{"compound": "monoclinic magnesium dimolybdate", "space_group": "C2, #5", "method": "DFT (r2SCAN)", "total magnetic moment per atom [μ_B/atom]": 0.00}
{"compound": "CoGaNbO6", "space_group": "P42nm", "method": "r2SCAN+U", "V/N [Å^3/atom]": 10.1}
{"compound": "monoclinic Cs₂TlErBr₆", "space_group": "P2₁/c, #14", "method": "r2SCAN+rVV10", "heat of formation [eV/atom]": -1.91}
{"compound": "Ti5Mn2Pd3", "space_group": "R-3m", "system": "double counting: fixed, bands: r2scan, kelvin: 600", "method": "r2SCAN+DMFT at 600 K with a fixed double counting", "smaller of the magnetic-ion shares of the valence and conduction band edge states in DMFT, taken as 0 when no gap exists or a wide band sets it [%]": 0.00}
{"compound": "monoclinic La₂CuTiO₆", "space_group": "P2₁/c, #14", "method": "hybrid DFT (HSE06)", "heat of formation [eV/atom]": -2.94}
{"compound": "CaSnO3", "space_group": "Pnma", "measured": "volume = 12.42 Å³/atom (diffraction)", "method": "DFT (r2SCAN)", "V/N [Å^3/atom]": 12.4}
{"compound": "orthorhombic Ti₆Fe₂₄AlSi₁₇", "space_group": "Immm, #71", "method": "DFT (r2SCAN)", "total magnetic moment per atom [μ_B/atom]": 0.00}
{"compound": "trigonal NbNi₂Pd₉", "space_group": "P3̄m1, #164", "method": "DFT (r2SCAN)", "density ρ [g/cm³]": 11.10, "energy above the lowest-energy combination of other phases [meV/atom]": 85, "atomization energy per atom [eV/atom]": 4.53, "total density of states (TDOS) at E_F [per eV per atom]": 0.83}
{"compound": "Mn2Fe4O3(PO4)3", "space_group": "C2/c", "method": "r2SCAN+U", "energy of the lowest non-altermagnetic order relative to the lowest altermagnetic order [meV per magnetic atom]": 1.6, "avg. altermagnetic splitting ΔE_avg [eV]": 0.094, "max. AM spin splitting [eV]": 0.37}
{"compound": "orthorhombic YCu₂Si", "space_group": "Pmmn, #59", "method": "DFT (r2SCAN)", "density ρ [g/cm³]": 6.02, "energy above the lowest-energy combination of other phases [meV/atom]": 20, "atomization energy per atom [eV/atom]": 4.68, "total density of states (TDOS) at E_F [per eV per atom]": 0.34}
{"compound": "monoclinic SiB₅C", "space_group": "Cm, #8", "method": "a learned potential, on a structure that the potential relaxed and DFT didn't", "volume after relaxation with a machine-learning interatomic potential instead of DFT [Å^3/atom]": 8.40, "formation energy from a machine-learning potential on its own relaxed structure without DFT relaxation [eV/atom]": -0.028, "machine-learned force field energy above the hull of competing phases (MLFF-optimised geometry, not optimised by DFT) [meV/atom]": 86}
{"compound": "monoclinic Hf₅C₂", "space_group": "Cm, #8", "method": "DFT (r2SCAN)", "total magnetic moment per atom [μ_B/atom]": 0.00}
{"compound": "monoclinic Au₂(O₂)F₆", "space_group": "C2/m, #12", "method": "r2SCAN+rVV10", "total magnetic moment per atom [μ_B/atom]": 0.00}
{"compound": "monoclinic FeSnSe₃", "space_group": "P2₁/m, #11", "method": "r2SCAN+rVV10", "V/N [Å^3/atom]": 24.3}
{"compound": "triclinic CdI₂Cl₃", "space_group": "P1̄, #2", "system": "(0 1 1) face", "method": "r2SCAN+rVV10", "E_surf [J m-2]": 0.19}
{"compound": "monoclinic LaSbS", "space_group": "P2₁/m, #11", "system": "(0 0 1) face", "method": "r2SCAN+rVV10", "E_surf [J m-2]": 0.81}
{"compound": "triclinic SrSc₂SiO₆", "space_group": "P1̄, #2", "method": "DFT (r2SCAN)", "density ρ [g/cm³]": 3.95, "energy above the lowest-energy combination of other phases [meV/atom]": 81, "atomization energy per atom [eV/atom]": 6.64}
{"compound": "trigonal TiSi₂N₄", "space_group": "P3̄m1, #164", "method": "DFT (r2SCAN)", "V/N [Å^3/atom]": 10.4}
{"compound": "NiTeO4", "space_group": "P21/c", "method": "hybrid DFT (HSE06)", "V/N [Å^3/atom]": 10.9}
{"compound": "V4SiAs4", "space_group": "Pmmn", "method": "r2SCAN+rVV10", "total magnetic moment per atom [μ_B/atom]": 0.00}
{"compound": "hexagonal magnesium tetraborate", "space_group": "P6₁22, #178", "system": "gap: HSE06, wavelength: 150, thickness: 500", "method": "r2SCAN+rVV10 with independent particles and HSE06's gap, at 150 nm", "refractive index at 150 nm (for photon energies below the direct gap)": 1.85, "optical birefringence at λ = 150 nm (provided ħω is below the direct bandgap)": 0.009}
{"compound": "monoclinic DyV₈O₁₂", "space_group": "C2/c, #15", "method": "r2SCAN+U", "transport spin polarization for the optimal current direction [%]": 0.00, "max. AM spin splitting [eV]": 0.00, "avg. altermagnetic splitting ΔE_avg [eV]": 0.000, "energy of the lowest non-altermagnetic order relative to the lowest altermagnetic order [meV per magnetic atom]": -1.7}
{"compound": "trigonal InBi₂Te", "space_group": "P3̄m1, #164", "method": "r2SCAN+rVV10", "theoretical bandgap energy [eV]": 0.00}
{"compound": "trigonal Be₁₅Al₄O₂₁", "space_group": "P31m, #157", "system": "(101̄0) face", "method": "DFT (r2SCAN)", "E_surf [J m-2]": 1.54}
{"compound": "monoclinic CuSc₂O₄", "space_group": "P2/c, #13", "method": "DFT (r2SCAN)", "heat of formation [eV/atom]": -2.84}
{"compound": "monoclinic Sr₂ZnO₂(SO₄)", "space_group": "P2₁, #4", "method": "DFT (r2SCAN)", "heat of formation [eV/atom]": -2.35}
{"compound": "tetragonal BaTiO", "space_group": "P4/nmm, #129", "method": "DFT (r2SCAN)", "remark": "the magnetic order is undecided", "maximum on-site magnetic moment [μ_B]": 0.65, "net magnetization [T]": 0.31, "magnitude of the spin polarisation of the Fermi-level density of states [%]": 21}
{"compound": "monoclinic MgVCrCuZnSn", "space_group": "C2/m, #12", "method": "DFT (r2SCAN)", "heat of formation [eV/atom]": -0.05}
{"compound": "cubic BaCrO₃", "method": "DFT (r2SCAN)", "V/N [Å^3/atom]": 12.0}
{"compound": "hexagonal Th₂NiP₂", "space_group": "P6₃/mmc, #194", "method": "DFT (r2SCAN)", "total magnetic moment per atom [μ_B/atom]": 0.00}
{"compound": "D023 zirconium trialuminide", "method": "derived from the RPA on formation and cohesion (on r2SCAN's orbitals)", "RPA heat of formation per unit mass [kJ/g]": 1.165}
{"compound": "hexagonal Ba₂Ge₂Bi", "space_group": "P6₃/mmc, #194", "method": "DFT (r2SCAN)", "V/N [Å^3/atom]": 33.6}